First-principles data

Calculations on Fe$_{4}$MnZnO$_{8}$ (F$\bar{4}$3m, No. 216) with r2SCAN+U with independent particles and r2SCAN+U's gap, where absorption reaches 1 per μm (remark: 0.47 eV above the gap) yield a photon energy at which the absorption coefficient reaches 1 μm⁻¹ of 1.80 eV.
Calculations on Fe$_{9}$Ti$_{2}$Y (P4/mbm, No. 127) with r²SCAN yield an E$_{form}$ of -0.1 eV per atom.
With Boltzmann equation in r2SCAN+rVV10, we obtain for In$_{2}$GeSe (I$\bar{4}$2d, No. 122) a relative coherence contribution to the lattice thermal conductivity at room temperature (BTE, r2SCAN) of 1.69 %, a max/min LTC anisotropy at room temperature (DFT-r2SCAN + BTE) of 1.06, a minimum over directions of the lattice thermal conductivity κ$_{l}$ at room temperature from r2SCAN Boltzmann transport of 6.15 W/m·K, a ⟨Γ/ω⟩ (phonon BTE, r2SCAN, 300 K) of 1.58 % and a mean κ$_{lat}$ at room temperature obtained by solving the phonon Boltzmann equation with r2SCAN force constants of 6.38 W/m·K.
With r²SCAN, we obtain for the (101) surface plane of Ir$_{2}$ThGe$_{2}$ (P4/nmm, No. 129) a work function Φ of 3.6 eV.
With HSE06, we obtain for Nd3TaO7 (Cmcm) a V/N of 14 A^3/atom. In experiments on Nd3TaO7 (C2221), the volume is 14.38 Å³/atom (298 K, diffraction).
Calculations on the (0001) surface plane of RhPrBr (P$\bar{3}$m1, No. 164) with r²SCAN yield a work function Φ of 4.8 eV.
Calculations on Cu2HgGeTe2S2 (C2) with r²SCAN yield a V/N of 24 A^3/atom.
With linear response in r2SCAN, we obtain for TiSc$_{2}$N$_{3}$ (I4/mmm, No. 139) an electron-phonon coupling constant λ (r2SCAN) of 0.44.
With G₀W₀@r2SCAN, we obtain for CaSbO$_{2}$Cl (P2$_{1}$/m, No. 11) a N$_{v}$*K* (holes, G_0W_0) of 1.8, a m$_{h}$* (G0W0, lightest direction) of 1.03 m0, a G₀W₀ quasiparticle hole mass in the direction of largest mass of 2.54 m0, an assured p-type complexity factor calculated with G0W0 of 1.8 and an assured m*$_{DOS}$,h (G₀W₀) of 2.12 m0.
Calculations on Bi$_{4}$In$_{4}$K$_{3}$ (Immm, No. 71) with r2SCAN+rVV10 yield a ρ$_{calc}$ of 6.22 g/cc, an energy relative to the most stable decomposition products of 39 meV/atom, a cohesion energy of 2.45 eV per atom and an electronic density of states at the Fermi level N(E$_{F}$) of 0.25 per eV per atom.
With r²SCAN, we obtain for the (110) surface plane of InPO$_{4}$ (Pnma, No. 62) an E$_{vac}$ − E$_{VBM}$ of 7.5 eV.
With PBEsol, on the structure from r2SCAN, we obtain for NpCdO$_{4}$ (Cmmm, No. 65) a PBEsol high-frequency dielectric constant of 5.97.
With r²SCAN, we obtain for ScBC (P63/mmc) a λ⟨ω²⟩ (r2SCAN) of 666 meV² and a logarithmic moment ω$_{log}$ of the Eliashberg spectral function at the r2SCAN level of 52.5 meV.
Calculations on WSi (P4/nmm, No. 129) with r2SCAN, from the optical spectrum yield a free-carrier plasma energy of 3.46 eV.
With an optimally tuned hybrid (PBE-based), we obtain for Mg2Sn2AsP3 (C2) a short-range HFX fraction α$_{SR}$ (tuned) of 23.5 % and a spatial spread of the Wannier orbital on which the hybrid functional is tuned of 2.91 Å².
Calculations on the (10$\bar{1}$0) surface plane of Sn$_{6}$CsTe$_{8}$ (P$\bar{3}$, No. 147) with r2SCAN+rVV10 yield a γ$_{surf}$ of 0.3 J/m^2.